With PBE+D3(BJ), we obtain for CdHgI4 in P-4m2 an average volume per atom of 40.3 Å³/atom. Calculations on the (111) facet of Fe (iron) in Fm-3m (t_film = 9.8 Å) with DFT-PBE (remark: doubtful) yield an electron work function of 5.14 eV. As measured, Fe (bcc, Im-3m) has a work function of 4.81 eV (single crystal, (111) face, photoemission). Calculations on the wurtzite boron nitride (10-10) surface (t_film = 6.6 Å) with DFT-r2SCAN yield an ionization potential of 5.89 eV. With PBE+D2, we obtain for the ordered AlSb0.5P0.5 (11-20) surface in R3m (t_film = 8.2 Å) (remark: doubtful: it includes the strain energy of another functional's geometry) a γ_surf of 0.72 J/m2. With PBE+D3, we obtain for 2H-tin disulfide a calculated direct band gap of 1.695 eV. In experiments on it, the smallest direct gap is 2.88 eV (optical measurement). Calculations on a (010)-cut slab of ordered W0.5Mo0.5 (≈9-Å-thick layer, film plane {110} in the underlying cubic frame, outermost Mo exchanged for Nb) with DFT-PBEsol yield an average nearest-neighbor distance of 2.671 Å and a thickness t measured between outermost atomic centres of 6.757 Å. With PBE+D3(BJ), we obtain for the (100) surface of AuAl in P21/m (6.4 Å film) a calculated energy gap of 0.00 eV. Measurements on bulk AuAl (monoclinic B31, P21/m) find a band gap of 0 eV (metallic, no gap). With rev-vdW-DF2, we obtain for the (001) facet of PtGe2 (platinum digermanide) in Pnnm (t_film = 7.3 Å) (remark: doubtful) a DOS within ~0.2 eV of EF of 0.497 states/eV per atom.